Within r2SCAN meta-GGA, AlSrON [Pca2_1, No. 29] (at 300 K) is found to have a κph ∥ a of 3.5 W m⁻¹ K⁻¹, a LTC along the b-axis of 2.7 W m⁻¹ K⁻¹ and a c-axis lattice thermal conductivity of 4.7 W m⁻¹ K⁻¹.
In experiments on Co3O4 (Fd-3m), the thermal conductivity is 12.8 W/(m K). Within r2SCAN+U, cubic cobalt(II,III) oxide (at 300 K) is found to have a phonon thermal conductivity (κph) of 67 W m⁻¹ K⁻¹, a monoisotopic lattice thermal conductivity of 67 W m⁻¹ K⁻¹, a lattice contribution to the thermal conductivity with 100 nm grains of 26 W m⁻¹ K⁻¹, a lattice thermal diffusivity of 22 mm²/s, a CV per unit volume of 3.04 MJ/(m³ K) and a heat-capacity-weighted anharmonic phonon linewidth as a percentage of frequency of 0.32.
MnNb4O12 [P1] (at 300 K) was studied in r2SCAN+U, where its κph ∥ a equals 5.2 W m⁻¹ K⁻¹, its LTC along the b-axis equals 5.0 W m⁻¹ K⁻¹ and its c-axis lattice thermal conductivity equals 4.0 W m⁻¹ K⁻¹.
Ca2PN3 [Cmce] (at 300 K) was studied in r2SCAN meta-GGA, where its κph ∥ a equals 9.1 W m⁻¹ K⁻¹, its LTC along the b-axis equals 6.2 W m⁻¹ K⁻¹ and its c-axis lattice thermal conductivity equals 6.8 W m⁻¹ K⁻¹.
Within r2SCAN+U+rVV10, MnCuCs2Cl6 [P4/nmm, No. 129] (at 300 K) is found to have a κph ∥ a of 0.99 W m⁻¹ K⁻¹, a LTC along the b-axis of 0.99 W m⁻¹ K⁻¹ and a c-axis lattice thermal conductivity of 0.58 W m⁻¹ K⁻¹.
GaGeMoO6 [P4_2nm, No. 102] (at 300 K) was studied in r2SCAN+U, where its κph ∥ a equals 16 W m⁻¹ K⁻¹, its LTC along the b-axis equals 16 W m⁻¹ K⁻¹ and its c-axis lattice thermal conductivity equals 17 W m⁻¹ K⁻¹.
strontium iron niobate [P2_1/c, No. 14] (at 300 K) was studied in r2SCAN+U, where its κph ∥ a equals 3.1 W m⁻¹ K⁻¹, its LTC along the b-axis equals 3.4 W m⁻¹ K⁻¹ and its c-axis lattice thermal conductivity equals 2.9 W m⁻¹ K⁻¹.
KPrSiSe4 [P21] (at 600 K) was studied in r2SCAN+rVV10, where its phonon thermal conductivity (κph) equals 0.43 W m⁻¹ K⁻¹, its monoisotopic lattice thermal conductivity equals 0.43 W m⁻¹ K⁻¹, its lattice contribution to the thermal conductivity with 100 nm grains equals 0.40 W m⁻¹ K⁻¹, its lattice thermal diffusivity equals 0.30 mm²/s, its CV per unit volume equals 1.43 MJ/(m³ K) and its heat-capacity-weighted anharmonic phonon linewidth as a percentage of frequency equals 6.9.
CdI2-type MgI2 [P-3m1] (at 300 K) was studied in r2SCAN+rVV10, where its κph ∥ a equals 3.8 W m⁻¹ K⁻¹, its LTC along the b-axis equals 3.8 W m⁻¹ K⁻¹ and its c-axis lattice thermal conductivity equals 0.71 W m⁻¹ K⁻¹.
Within r2SCAN+rVV10, magnesium telluride [R-3m, No. 166] (at 600 K) is found to have a phonon thermal conductivity (κph) of 2.9 W m⁻¹ K⁻¹, a monoisotopic lattice thermal conductivity of 2.9 W m⁻¹ K⁻¹, a lattice contribution to the thermal conductivity with 100 nm grains of 2.0 W m⁻¹ K⁻¹, a lattice thermal diffusivity of 2.4 mm²/s, a CV per unit volume of 1.23 MJ/(m³ K) and a heat-capacity-weighted anharmonic phonon linewidth as a percentage of frequency of 3.7.
As measured, ZrO2 (P21/c) has a thermal conductivity of 7.1 W/(m K) (monoclinic, ceramic, 298 K, undoped). Within r2SCAN meta-GGA, monoclinic zirconia [P2_1/c, No. 14] (at 300 K) is found to have a κph ∥ a of 9.8 W m⁻¹ K⁻¹, a LTC along the b-axis of 12 W m⁻¹ K⁻¹ and a c-axis lattice thermal conductivity of 9.0 W m⁻¹ K⁻¹.
Within r2SCAN meta-GGA, TmBi2O4Cl [P4/mmm] (at 300 K) is found to have a κph ∥ a of 8.9 W m⁻¹ K⁻¹, a LTC along the b-axis of 8.9 W m⁻¹ K⁻¹ and a c-axis lattice thermal conductivity of 1.1 W m⁻¹ K⁻¹.
Within r2SCAN+rVV10, In2AsP [I-42d] (at 300 K) is found to have a κph ∥ a of 35 W m⁻¹ K⁻¹, a LTC along the b-axis of 35 W m⁻¹ K⁻¹ and a c-axis lattice thermal conductivity of 34 W m⁻¹ K⁻¹.
Within r2SCAN+rVV10, Ac2GeCl2 [P-3m1, No. 164] (at 300 K) is found to have a phonon thermal conductivity (κph) of 2.7 W m⁻¹ K⁻¹, a monoisotopic lattice thermal conductivity of 2.7 W m⁻¹ K⁻¹, a lattice contribution to the thermal conductivity with 100 nm grains of 1.7 W m⁻¹ K⁻¹, a lattice thermal diffusivity of 2.1 mm²/s, a CV per unit volume of 1.28 MJ/(m³ K) and a heat-capacity-weighted anharmonic phonon linewidth as a percentage of frequency of 2.4.
Within r2SCAN meta-GGA, ZnHo2S4 [Pnma, No. 62] (at 600 K) is found to have a phonon thermal conductivity (κph) of 2.0 W m⁻¹ K⁻¹, a monoisotopic lattice thermal conductivity of 2.0 W m⁻¹ K⁻¹, a lattice contribution to the thermal conductivity with 100 nm grains of 1.3 W m⁻¹ K⁻¹, a lattice thermal diffusivity of 1.2 mm²/s, a CV per unit volume of 1.72 MJ/(m³ K) and a heat-capacity-weighted anharmonic phonon linewidth as a percentage of frequency of 4.6.
Within r2SCAN+rVV10, SiNF [Pmn2_1, No. 31] (at 300 K) is found to have a κph ∥ a of 50 W m⁻¹ K⁻¹, a LTC along the b-axis of 5.1 W m⁻¹ K⁻¹ and a c-axis lattice thermal conductivity of 38 W m⁻¹ K⁻¹.
scheelite-type BaMoO4 [I41/a] (at 600 K) was studied in r2SCAN meta-GGA, where its κph ∥ a equals 1.5 W m⁻¹ K⁻¹, its LTC along the b-axis equals 1.5 W m⁻¹ K⁻¹ and its c-axis lattice thermal conductivity equals 1.3 W m⁻¹ K⁻¹.
Within r2SCAN meta-GGA, Al3Cu2 [P-3m1, No. 164] (at 600 K) (remark: metallic, and in good metals electrons carry most of the heat; by r2SCAN, their part is 110 W/(m K) at 300 K; the lattice part leaves out scattering by electrons, so may be too high) is found to have a κph ∥ a of 3.3 W m⁻¹ K⁻¹, a LTC along the b-axis of 3.3 W m⁻¹ K⁻¹ and a c-axis lattice thermal conductivity of 3.6 W m⁻¹ K⁻¹.
WScO4 [Cmmm, No. 65] (at 600 K) was studied in r2SCAN+U, where its κph ∥ a equals 7.5 W m⁻¹ K⁻¹, its LTC along the b-axis equals 6.4 W m⁻¹ K⁻¹ and its c-axis lattice thermal conductivity equals 14 W m⁻¹ K⁻¹.
Ca2AlCrO5 [Ima2] (at 600 K) was studied in r2SCAN+U, where its κph ∥ a equals 2.7 W m⁻¹ K⁻¹, its LTC along the b-axis equals 2.9 W m⁻¹ K⁻¹ and its c-axis lattice thermal conductivity equals 3.0 W m⁻¹ K⁻¹.
Within r2SCAN+rVV10, ZnRh2Te4 [Fd-3m] (at 300 K) is found to have a phonon thermal conductivity (κph) of 9.9 W m⁻¹ K⁻¹, a monoisotopic lattice thermal conductivity of 10 W m⁻¹ K⁻¹, a lattice contribution to the thermal conductivity with 100 nm grains of 4.4 W m⁻¹ K⁻¹, a lattice thermal diffusivity of 6.3 mm²/s, a CV per unit volume of 1.59 MJ/(m³ K) and a heat-capacity-weighted anharmonic phonon linewidth as a percentage of frequency of 0.56.
As measured, Sb2S3 (Pnma) has a thermal conductivity of 1.3 W/(m K) (300 K). stibnite antimony trisulfide (at 300 K) was studied in r2SCAN+rVV10, where its κph ∥ a equals 0.57 W m⁻¹ K⁻¹, its LTC along the b-axis equals 2.6 W m⁻¹ K⁻¹ and its c-axis lattice thermal conductivity equals 0.87 W m⁻¹ K⁻¹.
Ni2Sr3O5 [Immm, No. 71] (at 300 K) was studied in r2SCAN+U, where its phonon thermal conductivity (κph) equals 7.0 W m⁻¹ K⁻¹, its monoisotopic lattice thermal conductivity equals 7.1 W m⁻¹ K⁻¹, its lattice contribution to the thermal conductivity with 100 nm grains equals 4.8 W m⁻¹ K⁻¹, its lattice thermal diffusivity equals 2.8 mm²/s, its CV per unit volume equals 2.56 MJ/(m³ K) and its heat-capacity-weighted anharmonic phonon linewidth as a percentage of frequency equals 2.4.
calcium selenite [Pnma, No. 62] (at 300 K) was studied in r2SCAN meta-GGA, where its κph ∥ a equals 4.5 W m⁻¹ K⁻¹, its LTC along the b-axis equals 5.3 W m⁻¹ K⁻¹ and its c-axis lattice thermal conductivity equals 5.0 W m⁻¹ K⁻¹.